Simulation summary

formula, symmetry, system, theory, cell volume per atom [Å³/atom], expt.
Cr2 Ir1, Fd-3m, +1% biaxial strain in the (001) plane, PET-OMAD-S (machine-learned potential), 12.1, -
Ba1 H5 Rh1 Sr1, Imm2, +2.4% uniaxial strain along [100], HSE06, 15.1, -
C8H10N2O6, P1, +2.4% uniaxial strain along [100], PET-MAD-S 1.6+D3(BJ) (machine-learned potential), 9.1, "unstrained C8H10N2O6 (P1): volume 9.63 Å³/atom (293 K, diffraction)"
rutile-type WO2, -, at 4.5 GPa, LDA, 10.7, WO2 (P21/c) at ambient pressure: volume 11.09 Å³/atom (diffraction)
S7 Se1 Sn2 V2, P3m1, -, r2SCAN+rVV10, 20.9, -
BaYTi2O6, P4/mmm, -, r2SCAN, 12.1, -
Au1 In1 Ni8 Sn2, P3m1, -, HSE06, 13.4, -
O4 Ru1 W1, I41md, -, r2SCAN, 11.0, -
Mg1 Pb3 Se2 Te2, R3m, -1% biaxial strain in the (10-10) plane, PBEsol, 28.6, -
Bi2 K2 Mg1 Rb2, R-3m, -, GAM, 54.5, -
tetragonal WB, -, -, PBEsol, 10.3, volume 10.27 Å³/atom (diffraction)
cubic GeTe, Fm-3m, at 8 GPa, r2SCAN, 23.6, GeTe (Fm-3m) at ambient pressure: volume 27.16 Å³/atom (diffraction)
AgAuCdSiSe4, I-4, -, r2SCAN, 25.5, -
Cu1 Fe2 Sc1 Zr2, I4mm, -, PET-OMAD-S (machine-learned potential), 15.6, -
In2O, Imma, -, SevenNet-l3i5 (machine-learned potential), 19.9, -
TaSn3SSe7, P3m1, +0.5% biaxial strain in the (0001) plane, HSE06+D3(BJ), 23.3, -